Simulation summary

## monoclinic Gd2W4O15 [P2_1/c, monoclinic]
r2SCAN meta-GGA results
calculated band gap: 4.4 eV

## tetragonal Gd2HgS4 [I-42d, tetragonal]
r2SCAN meta-GGA results
density: 6.01 g/cm³
energy above competing phases: 61 meV/atom
cohesive energy: 4.59 eV/atom

## tetragonal WBe8Ge7As16 [I-4, tetragonal]
r2SCAN meta-GGA results
density: 5.11 g/cm³
energy above competing phases: 72 meV/atom
cohesive energy: 3.64 eV/atom

## W5Si3-type V5Si3
DFT (PBEsol) results
net magnetic moment: 0.0 μB per atom

## rhombohedral TlNdS2 [R-3m, rhombohedral], neutral Vac_S, S-rich
r2SCAN+rVV10 results
formation energy: 4.4 eV

## orthorhombic Ba2P2O7(101) slab
r2SCAN+rVV10 results
surface energy: 0.9 J/m²

## MnSn2Br6 [C2/m]
r2SCAN+rVV10 results
remark: the magnetic order is undecided
largest atomic moment: 4.47 μB
magnetisation: 0.22 T
lead of parallel spins over the best other order: -4 meV per magnetic atom

## orthorhombic HfZrAs [Pnnm, orthorhombic]
r2SCAN meta-GGA results
formation energy: -1.0 eV per atom

## tetragonal MgHg4O5 [I-4m2, tetragonal]
HSE06 hybrid DFT results
calculated band gap: 0.0 eV

## C14 W2Ni3Si(11-20) slab
the study of adsorption in HSE06+D4 (starting from r2SCAN's structures) results
adsorption energy of O by HSE06+D4: -1.61 eV

## Ta7Mo5 [Cmmm]
r2SCAN meta-GGA results
shear modulus: 75 GPa
Young's modulus: 203 GPa

## tetragonal MgCd2ZnTe4 [I-4, tetragonal]
r2SCAN with spin-orbit coupling results
band gap with spin-orbit coupling in r2SCAN: 1.53 eV

## alpha-MgH2 [P4_2/mnm, tetragonal]
r2SCAN meta-GGA results
volume: 10 Å³ per atom
experiment: volume 10.27 Å³/atom (diffraction)

## monoclinic Hg2Sn3S8 [C2/m, monoclinic]
HSE06+D3 results
volume: 22 Å³ per atom

## quadruple perovskite YCu3V4O12(211) slab
r2SCAN meta-GGA results
surface energy: 1.1 J/m²

## hexagonal Cr5Ge3C [P6_3/mcm, hexagonal]
r2SCAN+rVV10 results
formation energy: 0.0 eV per atom

## cubic Cu3VSe4 [P-43m, cubic]
r2SCAN meta-GGA results
volume: 22 Å³ per atom

## tetragonal Zr4Fe4Ge7(100) slab [I4/mmm, tetragonal]
r2SCAN meta-GGA results
remark: on the Ge side of (100), O next to Zr, H to Fe and Zr
barrier to splitting adsorbed H2O in r2SCAN: 0.32 eV
energy of H2O's fragments side by side in r2SCAN: -2.44 eV

## calcite-type InBO3 [R-3c]
r2SCANh results
calculated band gap: 4.6 eV
experiment: band gap 5.3 eV (calcite type, powder)

## hexagonal Nb36Ga17SiC18 [P-6m2, hexagonal]
r2SCAN meta-GGA results
formation energy: -0.6 eV per atom

## orthorhombic La5IrPb2 [Pbam, orthorhombic]
r2SCAN+rVV10 results
calculated band gap: 0.0 eV

## monoclinic SnSe3 [P2_1/m, monoclinic]
HSE06 hybrid DFT results
calculated least direct gap: 0.36 eV
calculated band gap with spin-orbit coupling: 0.22 eV

## orthorhombic SrEr2O4(001) slab [Pnma, orthorhombic]
r2SCAN+rVV10 results
remark: 4f levels left out
semilocal electron affinity: 1.41 eV
semilocal ionisation energy: 5.70 eV

## CaNb2O4 [Pbcm]
r2SCAN+U, scaled to measurement results
energy of Mn²⁺'s emission from r2SCAN+U: 1.73 eV

## tetragonal ZnBeGe2N4 [I-4, tetragonal]
r2SCAN+U, scaled to measurement results
energy of Mn²⁺'s emission from r2SCAN+U: 2.17 eV

## orthorhombic Fe3Ni3Pt2 [Fmmm, orthorhombic]
r2SCAN meta-GGA results
energy of the cheapest swap of two unlike atoms: -0.24 eV

## tetragonal PbTiO4 [I4_1md, tetragonal]
evGW0 from r2SCAN results
least direct gap by evGW0: 2.59 eV

## full-Heusler Co2MnSi(110) slab
r2SCAN meta-GGA results
adsorption energy of H2O by r2SCAN: -0.49 eV
adsorption energy of NH3 by r2SCAN: -0.79 eV
adsorption energy of H2O less that of NH3 by r2SCAN: 0.30 eV

## Ni16GeP5 [P-1], (30-1) surface, no spin
r2SCAN meta-GGA results
surface energy: 1.9 J/m²

## orthorhombic Sr2Ta2O7 [Cmcm, orthorhombic]
HSE06 hybrid DFT results
formation energy: -3.2 eV per atom

## Ca2Ge3O8 [C2/m]
r2SCAN+rVV10 results
calculated band gap: 3.9 eV

## triclinic Y4SbO4(PO4)3 [P1, triclinic], no spin
r2SCAN meta-GGA results
formation energy: -3.0 eV per atom